{"formula": "CuGaSiO4", "sg": "#9", "case": "+1.5% biaxial strain in the (001) plane", "xc": "PBE", "elastic strain energy [meV/atom]": 2.438, "direction-averaged in-plane stress σ_ip (positive for tension) [GPa]": 2.156}
{"formula": "HgZn5S6", "sg": "#156", "xc": "mBJ", "computed energy band gap [eV]": 2.05}
{"formula": "InGaAl2P4", "sg": "Cm", "xc": "GFN1-xTB (tight binding)", "cell volume per atom [Å3/atom]": 22.7}
{"formula": "KCu3O2", "sg": "#166", "xc": "WC", "cell volume per atom [Å3/atom]": 16.2}
{"formula": "ordered Ge0.1Si0.9", "sg": "#82", "case": "on the lattice of SnSi9", "xc": "GFN1-xTB (tight binding)", "hole effective mass m_h* harmonically averaged over directions [m_0]": 0.280}
{"formula": "La2O2Se", "sg": "P-3m1", "case": "+1% uniaxial strain along [0001]", "xc": "PBEsol", "hole effective mass m_h* harmonically averaged over directions [m_0]": 0.918, "elastic strain energy [meV/atom]": 0.775, "uniaxial normal stress (compression negative) [GPa]": 1.264}
{"formula": "pyrochlore indium disilicate", "case": "at 6 GPa", "xc": "r²SCAN", "cell volume per atom [Å3/atom]": 9.4, "measured": "In2Si2O7 (C2/m) at ambient pressure: volume = 11.89 Å³/atom (300 K, diffraction)"}
{"formula": "AgSbSe2", "sg": "P4/mmm", "xc": "PBEsol", "cell volume per atom [Å3/atom]": 22.6}